Calculated properties

With rVV10, we obtain for Ge substituting for Sb (site 3 of 3) in Sb2Se in P-3m1 (1 in 24) a calculated energy separation between the highest filled and lowest empty states of 0.000 eV.

With BLYP, we obtain for Si_{P} in GaInPSb in P3m1 (on 1 of 9 sublattice sites) a calculated energy separation between the highest filled and lowest empty states of 0.000 eV.

With r2SCAN, we obtain for Hᵢ⁰ in Ge₈S₃Te₅ in Pm (32 atoms/cell) a calculated energy separation between the highest filled and lowest empty states of 0.000 eV.

Calculations on Al_{Ge} (site 1 of 4) in Ge₂Si in P3̄m1 (on 1 of 24 sublattice sites) with GFN1-xTB (tight binding) yield a calculated energy separation between the highest filled and lowest empty states of 0.000 eV.

Calculations on Se_{Sb} (site 1 of 2) in AsIn₂Sb in P1 (on 1 of 8 sublattice sites) with TM yield a calculated energy separation between the highest filled and lowest empty states of 0.000 eV.

Calculations on W_{Al} (4-fold site) in θ-Al₂O₃ (on 1 of 12 sublattice sites) with PBEsol0 yield a calculated energy separation between the highest filled and lowest empty states of 2.982 eV, a total magnetization of the cell of 3 μ_B and a largest local magnetic moment (spin contribution) of 2.271 μ_B.

Calculations on Ag₃RbTe₂ in P1̄ with LDA yield a calculated energy separation between the highest filled and lowest empty states of 0.109 eV.

With PBEsol, we obtain for Al substituting for In (next to 2 Sb and 2 Te) in AgIn3Sb2Te2 in P-4m2 (1 in 12) a calculated energy separation between the highest filled and lowest empty states of 0.000 eV.

With PBEsol0, we obtain for I_{S} (site 2 of 3) in S₃Sb₄SeTe₂ in R3m (dopant: I, 16.7%) a calculated energy separation between the highest filled and lowest empty states of 0.000 eV and a largest local magnetic moment (spin contribution) of 0.184 μ_B.

With HSE06, we obtain for Heᵢ⁰ in AsCd₂Sb₃Sn₂ in C2 (32 atoms/cell) a calculated energy separation between the highest filled and lowest empty states of 0.114 eV.

Calculations on V_{Al}⁰ (site 1 of 2) in AlBa₂O₆Ru in R3̄m (40 atoms/cell) with r²SCAN+D3(BJ) (remark: not the ground state) yield a calculated energy separation between the highest filled and lowest empty states of 0.040 eV.

Calculations on V_{Ge}⁰ (next to 2 Ge and 2 Si) in GeSi₂ in P2₁/m (48 atoms/cell) with LDA yield a calculated energy separation between the highest filled and lowest empty states of 0.000 eV.

With HSE06, we obtain for K_{Ba} in BaCuO₇P₂ in P1̄ (on 1 of 4 sublattice sites) a calculated energy separation between the highest filled and lowest empty states of 0.215 eV, a total magnetization of the cell of 3 μ_B and a largest local magnetic moment (spin contribution) of 0.788 μ_B.

Calculations on ZnPbF6 in R-3 with DD-PBE0 yield a calculated energy separation between the highest filled and lowest empty states of 6.140 eV.

With r²SCAN+rVV10, we obtain for Fe_{Pt} (site 2 of 2) in Pt₄S₁₀Sn in P1̄ (on 1 of 8 sublattice sites) (remark: doubtful) a calculated energy separation between the highest filled and lowest empty states of 0.623 eV.

Calculations on Cu_{Cd} (site 3 of 3) in CdHgTe₂ in P3m1 (on 1 of 9 sublattice sites) with vdW-DF2 yield a calculated energy separation between the highest filled and lowest empty states of 0.000 eV.

With r²SCAN+rVV10, we obtain for Cd_{Si} in C40 CrSi₂ (on 1 of 18 sublattice sites) a calculated energy separation between the highest filled and lowest empty states of 0.000 eV.

Calculations on Tiᵢ⁰ in S₈Sn₃Ti in R3̄m (24 atoms/cell) with r2SCAN (remark: doubtful: the moment doesn't fit the electron count, so bands are partly filled on this k-mesh) yield a calculated energy separation between the highest filled and lowest empty states of 0.000 eV.

Calculations on Bi substituting for S in ZrSSe in P63mc (1 in 8) with HSE06+D3(BJ) yield a calculated energy separation between the highest filled and lowest empty states of 0.000 eV.

Calculations on Cu2CdSnS4 in Pmn21 with PBE0 yield a calculated energy separation between the highest filled and lowest empty states of 1.947 eV.

With r²SCAN+rVV10, we obtain for Mn substituting for Cd in Cu2CdSnTe4 in I-42m (1 in 4) a calculated energy separation between the highest filled and lowest empty states of 0.064 eV.

With HSE06, we obtain for triclinic CuO₄W (remark: not the ground state) a calculated energy separation between the highest filled and lowest empty states of 2.861 eV and a largest local magnetic moment (spin contribution) of 0.765 μ_B. When it is measured, the ordered moment is 0.67 μB (triclinic cuproscheelite, for Cu).

With MS-PBEl, we obtain for Mo_{Mg} (4-fold site) in Mg₃Nb₆O₁₁ in P3̄m1 (on 1 of 6 sublattice sites) (remark: doubtful: the moment doesn't fit the electron count, so bands are partly filled on this k-mesh) a calculated energy separation between the highest filled and lowest empty states of 0.000 eV.

With mBJ, we obtain for Hf substituting for Mo in β-MoSi2 in P6222 (1 in 9) a calculated energy separation between the highest filled and lowest empty states of 0.000 eV.